Calculated properties

Formula, Symmetry, Case, Method, Remark, Result, experiment
Ni6PtV, P-6m2, -, r2SCAN + SOC, -, Pt orbital magnetic moment (spin quantization axis along c) 0.060 Bohr magnetons, -
GeO2, Ama2, at 600 K, r²SCAN, -, phonon frequency below which 50% of the heat is carried 63 cm^-1; phonon frequency below which 90% of the heat is carried 187 cm^-1, -
CdIn4P4Se, R3m, Gd on Cd's site, r2SCAN+rVV10 with HSE06 band edges, 4f levels left out, (1+/0) charge transition level above the VBM 1.24 eV; donor ionization energy (1+/0) 0.01 eV, -
diamond (C), -, substitutional arsenic adjacent to substitutional arsenic (As_C–As_C), HSE, -, complex binding energy (positive if bound) for (As_C–As_C)• from As_C× + As_C• -1.60 eV, -
Sr8AgIn2, C2/m, -, r²SCAN, -, N(EF) 0.52 per eV per atom; unenhanced Sommerfeld coefficient γ 13.4 mJ/(mol K²), -
Ba3BiHf2O9, P-3m1, -, HSE, -, computed band gap 1.27 eV, -
F2N4NbSr5, Amm2, -, r²SCAN, -, number of electrons in occupied 4d states per Nb atom 3.1; Nb 4d-band center vs. VBM (occupied states) -3.99 eV; number of electrons in occupied 2p states per N atom 4.5; N 2p-band center vs. VBM (occupied states) -3.00 eV; number of electrons in occupied 2p states per F atom 5.8; F 2p-band center vs. VBM (occupied states) -7.66 eV, -
LuNbO4, P2/c, positive charge carriers (holes), HSE06 + SOC, -, thermopower at 900 K for a doping level of 1e+18 cm⁻³ 800 uV/K; thermopower at 900 K for a doping level of 1e+19 cm⁻³ 602 uV/K; thermopower at 900 K for a doping level of 1e+20 cm⁻³ 406 uV/K; thermopower at 900 K for a doping level of 1e+21 cm⁻³ 229 uV/K, -
B1 SbY, -, -, revTPSS, -, cell parameter a 6.164 Å, "a = 6.163 Å (rock salt, powder XRD refinement)"
ordered Sc0.5Al0.5N, Pmc21, "scandium diffusion via vacancies, ion charge: 3, path: the easiest that leads in all three directions", r2SCAN on a learned potential's paths, -, migration energy for three-dimensional diffusion on the ion's own sublattice alone 3.62 eV, -
Au2InGa2, P63/mmc, -, r²SCAN, -, Vzz at the Au nucleus -13.7 ×10²¹ V/m²; η of the EFG at Au 0.00; absolute value of the nuclear quadrupole coupling constant of gold 181 MHz; position of the highest-frequency peak in the gold NQR spectrum 90.4 MHz, -
Ba2ZrVS6, Fm-3m, -, r²SCAN, -, number of electrons in occupied 5p states per Ba atom 6.0; barycentre of the filled part of the Ba 5p band referenced to the Fermi energy -12.64 eV; number of electrons in occupied 4d states per Zr atom 2.8; number of electrons in occupied 3d states per V atom 3.6; barycentre of the filled part of the V 3d band referenced to the Fermi energy -2.79 eV; number of electrons in occupied 3p states per S atom 4.9, -
Mg3N4W, Pmn21, nitrogen interstitial (N_i), r2SCAN with HSE06 band edges, further charges may be stable, (3+/2+) charge transition level above the VBM 0.12 eV, -
Al2Ba2O5, Imma, "substitutional titanium on the aluminum site (Ti_Al), site 4a at 0 0 0, in the growth that favours it most", r2SCAN with HSE06 band edges, "The perfect crystal gains by a distortion that a defect or a carrier set off in another calculation, so it is probably unstable at 0 K, and these numbers are for the undistorted form; Its formation energy is below zero at every Fermi level, so either the crystal takes up this defect in bulk, or a competing phase that would limit it isn't listed", charge-state 0 formation energy (EF at the VB maximum) -0.76 eV, -
Cl3Zr, P63/mcm, -, LAK, -, cell parameter a 6.386 Å; lattice parameter c 6.112 Å, "a = 6.384, c = 6.134 Å (powder, Guinier X-ray diffraction)"
CsCl-type CoTi, -, -, rVV10, -, formation enthalpy -0.42 eV atom⁻¹, "formation enthalpy -82.6 kJ/mol, or -0.428 eV/atom (298 K, direct synthesis calorimetry)"